Simulation summary

| Formula | Space group | Theory | Mean atomic volume [A^3/atom] | measured |
|---|---|---|---|---|
| AlSb | F-43m | PBEsol | 29 | volume = 28.86 Å³/atom (diffraction) |